Calculated properties

- Ca2YSbO6 (space group #14): DFT (r2SCAN) density 4.91 g/cm³, energy above competing phases -31 meV/atom, cohesive energy 5.73 eV/atom
- BiCuTe2 (space group P3m1): r²SCAN+rVV10 static permittivity 95.9
- Hf3NbC4 (space group R-3m): the Boltzmann equation for a metal (on r²SCAN's electron-phonon coupling, with PBEsol's spin-orbit correction) mean free path of electrons at 300 K in r2SCAN, with any correction for spin-orbit coupling 5.2 nm, phonon-limited resistivity at 300 K in r2SCAN, with any correction for spin-orbit coupling 33.95 μΩ cm, resistivity at 300 K of a square wire 8 nm wide in r2SCAN, with any correction for spin-orbit coupling 54.9 μΩ cm, Drude lifetime of the electrons at 300 K 7.81 fs, ratio of the highest to the lowest resistivity by direction in r2SCAN, with any correction for spin-orbit coupling 1.06, phonon-limited resistivity at 300 K along the best direction in r2SCAN, with any correction for spin-orbit coupling 33.28 μΩ cm
- Cd3Zr2O7 (space group #36): hybrid DFT (HSE06) volume 13.0 Å³/atom
- Zr2As3Se (space group #99): DFT (r2SCAN) phonon-limited resistivity at 300 K 21.0 μΩ cm
- As2S5 (space group #43), (1 1 1) slab, another cut: r²SCAN+rVV10 (remark: may be polar) surface energy 0.29 J/m2
- AlSbO3 (space group Pcca): hybrid DFT (HSE06) calculated least direct gap 3.12 eV, calculated band gap with spin-orbit coupling 3.11 eV, density 5.11 g/cm³, energy above competing phases 113 meV/atom
- Pd2CuSi4 (space group #166): PBEsol with the coupling to phonons Sommerfeld coefficient γ 10.35 mJ/(mol K²)
- Na2Sb4O7 (space group #15): r²SCANh (remark: without LO-TO splitting) top optical phonon 732 cm-1
- LaWN3 (space group #161): DFT (r2SCAN) bulk modulus 181 GPa
- CsAg3Te2 (space group #12): r²SCAN+rVV10 volume 29.4 Å³/atom
- Pd3S4 (space group #227): DFT (r2SCAN) spin polarisation of the current, negative for the minority spin 0.00 %, lowest plasma frequency of any direction 1.89 eV, highest plasma frequency of any direction 1.89 eV, resistivity times mean free path 43.7 10⁻¹⁶ Ω m², resistivity times mean free path, along the best axis 43.7 10⁻¹⁶ Ω m², resistivity times mean free path, along the worst axis 43.7 10⁻¹⁶ Ω m²
- HfTiO4 (space group P21212): r²SCAN with the gap of HSE06, with independent particles highest principal long-wave refractive index 2.25, energy of the single oscillator that stands for its dispersion 7.7 eV
- CrMoF6 (space group #148): r²SCAN+U density 4.23 g/cm³, energy above competing phases -6 meV/atom
- TiN: vdW-DF3-opt2 volume 9.4 Å³/atom; vs observed: volume = 9.49 Å³/atom (diffraction)
- β-Ga2Se3 (space group Cc): r²SCANh volume 25.1 Å³/atom; vs observed: volume = 24.56 Å³/atom (diffraction)